PBEsol gives MoTiPb2O6 (I4/m) a V/N of 12.3 Å³ per atom. PET-MAD-S 1.6 (machine-learned potential) gives AlGaInN3 (P3m1) an elastic constant C44 of 71.03 GPa, a νH of 0.288, a Vickers hardness HV from an empirical formula of 13.21 GPa, a polycrystalline longitudinal elastic wave velocity vl of 7.208 km s⁻¹, a vt (polycrystal) of 3.932 km s⁻¹ and a Debye temperature from elastic constants of 564.0 K. PET-MAD-S 1.6 (machine-learned potential) gives Sc6InN7 (R-3m) (remark: without LO-TO splitting) a maximum zone-center phonon frequency (no LO-TO splitting) of 675 1/cm. PBE predicts that GaAl2InO6 (R3) ((0001) plane strained biaxially by +2%) has an elastic strain energy of 10.65 meV per atom and a mean biaxial stress (tension positive) of 8.592 GPa. LDA predicts that GeSb2Se4 (I-4m2) (at 4 GPa) has an a-axis length of 5.510 angstrom, a lattice constant c of 10.80 angstrom, a density of 6.401 g cm⁻³, an average nearest-neighbour interatomic distance of 2.707 angstrom, a shortest Se–neighbor distance in the first coordination shell of 2.641 angstrom and a distance from Se to its farthest first-shell neighbor of 2.812 angstrom. In the lab, unstrained LaAs (Fm-3m) shows a volume of 29.09 Å³/atom (diffraction). PBEsol gives rock-salt lanthanum arsenide ((001) plane strained biaxially by -2%) a V/N of 27.6 Å³ per atom. PBE predicts that HfZr2NbO8 (P-4m2) (remark: doubtful) has an electronic DOS in a window of about ±0.4 eV centered on the Fermi energy of 0.254 states/eV per atom. LDA predicts that CdI2-type magnesium iodide ((0001)-plane biaxial strain: +2%, cell clamped out of plane) has a direction-averaged hole mass mh (harmonic mean) of 0.516 m₀, an elastic strain energy of 5.528 meV per atom and a mean biaxial stress (tension positive) of 1.339 GPa. r²SCAN gives Pb4S2SeTe (R3m) a theoretical bandgap energy of 0.82 eV. PBE+D3(BJ) predicts that W3ZrS8 (P-6m2) has an electronic DOS in a window of about ±0.4 eV centered on the Fermi energy of 0.125 states/eV per atom. PBE predicts that Al3AuLa (I4mm) (lattice fixed to that of LaCuAl3) has an average nearest-neighbour interatomic distance of 2.639 angstrom and an average Au-site bond length (5 nearest neighbors) of 2.519 angstrom. PBE gives GeZn2O3 (P3m1) a direction-averaged hole mass mh (harmonic mean) of 2.307 m₀. PET-OMat-S (machine-learned potential) predicts that ReVNb2 (P2/m) (+1% axial strain in the [010] direction) has a min. optical phonon freq. at Γ (imag. as negative) of 142.8 1/cm. PBEsol predicts that AlInPAs (R3m) has a V/N of 24.1 Å³ per atom. Measurements on HfSe2 (P-3m1) find a smallest direct gap of 2.02 eV (1T, reflectivity). PBE+D3(BJ) gives 1T-hafnium diselenide a theoretical minimum vertical band gap of 1.378 eV. PBE gives PbSi2CGe2 (P3m1) a bulk modulus of 71 GPa. PET-OMat-S (machine-learned potential) predicts that PtCo3GeSi3 (Pm) has a V/N of 13.1 Å³ per atom. PBEsol predicts that Zn2EuGe2 (P4/nmm) ((110) plane strained biaxially by +4.5%) (remark: doubtful) has an electronic DOS in a window of about ±0.2 eV centered on the Fermi energy of 0.462 states/eV per atom and a spin polarisation of the electronic states near the Fermi level of 57.55 %. PBE predicts that LaNiZn2 (Cmmm) (+3.6% uniaxial strain along [010], other dimensions held) has an electronic DOS in a window of about ±0.2 eV centered on the Fermi energy of 0.652 states/eV per atom. Experiment gives HgSO4 (Pmn21) a volume of 12.65 Å³/atom (diffraction). r²SCAN predicts that mercuric sulfate (HgSO4) (F-43m) has a V/N of 25.0 Å³ per atom. PET-OMat-S (machine-learned potential) gives Fe2SeTe (P-3m1) (remark: without LO-TO splitting) a maximum zone-center phonon frequency (no LO-TO splitting) of 226 1/cm. PBE+D3(BJ) gives ScInGeS (P3m1) (remark: without LO-TO splitting) a maximum zone-center phonon frequency (no LO-TO splitting) of 283 1/cm. PBE predicts that CrTaNbC3 (Amm2) (spins ferromagnetic) (remark: doubtful) has an electronic DOS in a window of about ±0.4 eV centered on the Fermi energy of 0.373 states/eV per atom and a spin polarisation of the electronic states near the Fermi level of 18.63 %. PBE predicts that Pt2Ru3 (I4/mmm) (-0.8% biaxial strain in the (001) plane) has a theoretical bandgap energy of 0.00 eV. Experiment gives Si (phase not stated) an electron mass of 0.19 m_e (smallest effective mass). rSCAN predicts that hexagonal diamond Si (P63/mmc) has an effective mass of electrons of 0.27 m₀. PBEsol gives Cr6GaAl (Pm-3) (on the lattice of Mo6GaAl) (remark: doubtful) an electronic DOS in a window of about ±0.2 eV centered on the Fermi energy of 0.877 states/eV per atom. PBE+U gives CsBeNiF6 (Imma) a V/N of 13.3 Å³ per atom. SevenNet-l3i5 (machine-learned potential) predicts that CuAu2 (P-3m1) ((0001) plane strained biaxially by -0.75%) has a V/N of 16.3 Å³ per atom. LDA predicts that AlGa2In3P6 (Cm) ((001) plane strained biaxially by +1.5%) has an a-axis length of 20.99 angstrom, a lattice constant b of 4.030 angstrom, a lattice constant c of 6.830 angstrom, a density of 4.271 g cm⁻³, an average nearest-neighbour interatomic distance of 2.398 angstrom and a shortest Al–neighbor distance in the first coordination shell of 2.369 angstrom. PBEsol gives PdNiSi2 (P2_1) (4 GPa) a N(EF) of 0.252 states/eV per atom. r²SCAN predicts that MgZnO2 (P-3m1) (-1.2% uniaxial strain along [11-20]) has an average strain perpendicular to the loading direction of 0.306 %. PBE predicts that an isolated sheet of zirconium ditelluride (ZrTe2) (in-plane strain: +1.5%, biaxial) has an electronic DOS in a window of about ±0.2 eV centered on the Fermi energy of 0.302 states/eV per atom.